{"compound": "YIr3B2", "space_group": "P6/mmm", "method": "DFT (r2SCAN)", "highest Γ-point phonon frequency without LO–TO splitting [cm⁻¹]": 639, "lowest optic-mode frequency ω_opt,min [cm⁻¹]": 57, "frequency of Y vibrating in phase with its periodic images [cm⁻¹]": 120}
{"compound": "strontium metaniobate", "space_group": "C2/m", "method": "DFT (r2SCAN)", "highest Γ-point phonon frequency without LO–TO splitting [cm⁻¹]": 858, "wavenumber of the most intense Raman band in the 120–400 cm⁻¹ region [cm⁻¹]": 134, "dS/dΩ of the strongest Raman line within 120–400 cm⁻¹ [10⁻⁹ per cm and steradian]": 227.6, "Raman efficiency summed over all non-longitudinal modes between 120 and 400 cm⁻¹ [10⁻⁹ per cm and steradian]": 697.3, "integrated intensity of the dominant Raman line in the 120 to 400 cm⁻¹ window normalised to the sum over all lines above 50 cm⁻¹ (LO lines excluded) [%]": 15}
{"compound": "Li2PdO3 (lithium palladium oxide)", "space_group": "C2/m", "method": "DFT (r2SCAN)", "highest Γ-point phonon frequency without LO–TO splitting [cm⁻¹]": 587, "lowest optic-mode frequency ω_opt,min [cm⁻¹]": 186, "r.m.s. frequency √⟨ω²⟩ of the vibrational modes [cm⁻¹]": 399}
{"compound": "Hf2BeSi (hafnium beryllium silicide)", "space_group": "Amm2", "method": "DFT (r2SCAN)", "highest Γ-point phonon frequency without LO–TO splitting [cm⁻¹]": 598, "lowest optic-mode frequency ω_opt,min [cm⁻¹]": 132, "r.m.s. frequency √⟨ω²⟩ of the vibrational modes [cm⁻¹]": 318}
{"compound": "rubidium bromate", "space_group": "R3m", "method": "DFT (r2SCAN)", "highest Γ-point phonon frequency without LO–TO splitting [cm⁻¹]": 801, "wavenumber of the most intense Raman band in the 120–400 cm⁻¹ region [cm⁻¹]": 157, "dS/dΩ of the strongest Raman line within 120–400 cm⁻¹ [10⁻⁹ per cm and steradian]": 79.6, "Raman efficiency summed over all non-longitudinal modes between 120 and 400 cm⁻¹ [10⁻⁹ per cm and steradian]": 129.9, "area of the dominant Raman band in the 120–400 cm⁻¹ window normalised to the whole-spectrum area [%]": 11}
{"compound": "orthorhombic SiS2", "space_group": "Ibam", "method": "r2SCAN+rVV10", "highest Γ-point phonon frequency without LO–TO splitting [cm⁻¹]": 623, "strongest Raman mode frequency [cm⁻¹]": 433, "Raman scattering efficiency of the strongest peak above 50 cm⁻¹ [10⁻⁹ per cm and steradian]": 658.7, "differential Raman cross-section per unit volume summed over all non-LO lines above 50 cm⁻¹ [10⁻⁹ per cm and steradian]": 1286.2, "integrated intensity of the dominant Raman line normalised to the sum over all lines above 50 cm⁻¹ (LO lines excluded) [%]": 51, "experiment": "highest zone-centre phonon 630 cm⁻¹ (bulk chain structure of edge-sharing tetrahedra, Raman)"}
{"compound": "Li2Al", "space_group": "Cmcm", "method": "DFT (r2SCAN)", "highest Γ-point phonon frequency without LO–TO splitting [cm⁻¹]": 404, "lowest optic-mode frequency ω_opt,min [cm⁻¹]": 112, "r.m.s. frequency √⟨ω²⟩ of the vibrational modes [cm⁻¹]": 281}
{"compound": "ClKO4SZn", "space_group": "P3", "method": "DFT (r2SCAN)", "highest Γ-point phonon frequency without LO–TO splitting [cm⁻¹]": 1214, "position of the strongest IR band [cm⁻¹]": 1061, "ratio of strongest-line to total infrared intensity (I_max/I_tot) [%]": 55, "maximum IR mode intensity [km/mol per formula unit]": 1956, "ΣI_IR/V (all modes) [km/mol per Å³]": 23.69}
{"compound": "Bi2Sn2Se5 (bismuth tin selenide)", "space_group": "C2/m", "method": "r2SCAN+rVV10", "highest Γ-point phonon frequency without LO–TO splitting [cm⁻¹]": 161}
{"compound": "wolframite-type scandium orthoniobate", "method": "DFT (r2SCAN)", "highest Γ-point phonon frequency without LO–TO splitting [cm⁻¹]": 821, "wavenumber of the most intense Raman band in the 120–400 cm⁻¹ region [cm⁻¹]": 361, "dS/dΩ of the strongest Raman line within 120–400 cm⁻¹ [10⁻⁹ per cm and steradian]": 188.5, "Raman efficiency summed over all non-longitudinal modes between 120 and 400 cm⁻¹ [10⁻⁹ per cm and steradian]": 679.2, "area of the dominant Raman band in the 120–400 cm⁻¹ window normalised to the whole-spectrum area [%]": 11}
{"compound": "Hg2SnF6 (mercury tin fluoride)", "space_group": "P-1", "method": "r2SCAN+rVV10", "highest Γ-point phonon frequency without LO–TO splitting [cm⁻¹]": 570, "wavenumber of the most intense Raman band in the 120–400 cm⁻¹ region [cm⁻¹]": 194, "dS/dΩ of the strongest Raman line within 120–400 cm⁻¹ [10⁻⁹ per cm and steradian]": 203.1, "Raman efficiency summed over all non-longitudinal modes between 120 and 400 cm⁻¹ [10⁻⁹ per cm and steradian]": 512.1, "area of the dominant Raman band in the 120–400 cm⁻¹ window normalised to the whole-spectrum area [%]": 20}
{"compound": "LiYbBi", "space_group": "Pnma", "method": "r2SCAN+rVV10", "highest Γ-point phonon frequency without LO–TO splitting [cm⁻¹]": 358}